1. Na2CdGeTe2Se2 in C2: HSE06 computed minimum direct band gap 1.644 eV, orientationally averaged effective hole mass (harmonic average) 1.207 mₑ
2. α-AgGaO2 in R-3m: HSE06 computed minimum direct band gap 3.493 eV [observed: AgGaO2 (Pna21): band gap = 2.19 eV (powder)]
3. trigonal LiTlZrF6 in P312: BEEF-vdW computed minimum direct band gap 5.781 eV
4. monoclinic MoSnPtS6 in Cm: HSE06 (remark: doubtful) computed minimum direct band gap 0.411 eV
5. rhombohedral Ca2Zn3Se4Te in R3m: HSE06 computed minimum direct band gap 1.476 eV
6. rhombohedral Na2Li2BaP2 in R-3m: HSE06 computed minimum direct band gap 1.906 eV
7. SrMg3SnN4 in Cm, +1.5% biaxial strain in the (001) plane: r²SCAN computed minimum direct band gap 1.444 eV
8. monoclinic Li2ScBiTe4 in P2/m, same cell size and shape as Li2YBiTe4: HSE06 computed minimum direct band gap 1.935 eV
9. phase III KNO3, ε_biax = +1% in the (10-10) plane: HSE06@PBE computed minimum direct band gap 5.161 eV
10. Sr2SSe in R3m: HSE06 computed minimum direct band gap 3.761 eV
11. rhombohedral InNH2 in R3m: r2SCAN+D4 computed minimum direct band gap 2.350 eV
12. 2H-SnS2 in P-3m1: rev-vdW-DF2 computed minimum direct band gap 1.555 eV [observed: smallest direct gap = 2.88 eV (optical measurement)]
13. CaCd3ZnTe5 in R3m: r2SCAN0 computed minimum direct band gap 2.700 eV
14. monoclinic ordered Ga0.5Al0.5N in Cm, uniaxial ε_[100] = +2.25%, ε_⊥ = 0: WC computed minimum direct band gap 2.796 eV
15. rhombohedral InAlS3 in R3c, uniaxially strained by -1.5% along [0001]: PBEsol computed minimum direct band gap 1.808 eV
16. SnGe4Si7 in P3m1: HSE06 computed minimum direct band gap 0.607 eV
17. monoclinic Cl in P21/c: HSE06+D3 (remark: doubtful: it relaxed to a cell whose proportions differ from the given one's by over 8%) computed minimum direct band gap 4.368 eV
18. trigonal ordered FrZn0.5Cd0.5I3 in P-3m1: r2SCAN+SOC computed minimum direct band gap 2.176 eV
19. wurtzite InP in P63mc: HSE06 computed minimum direct band gap 1.451 eV [observed: InP (P63mc): band gap = 1.42 eV (nanostructure, 300 K, photoluminescence)]
20. monoclinic ordered In0.75Ga0.25Se0.75S0.25 in Cm, uniaxially strained by +1% along [001]: HISS computed minimum direct band gap 1.636 eV
21. monoclinic ordered PbZr0.5Ti0.5O3 in Cm, -4.5% biaxial strain parallel to (010), zero out-of-plane strain: SCAN computed minimum direct band gap 2.704 eV
22. GaBP2 in P3m1: HSE06 computed minimum direct band gap 1.208 eV
23. rhombohedral ordered Cd0.4Zn0.6Se0.2Te0.8 in R3m: HSE06 computed minimum direct band gap 1.436 eV
24. tetragonal ordered Si0.5Ge0.5 in P4322, uniaxially strained by +1.2% along [001]: r²SCAN computed minimum direct band gap 0.678 eV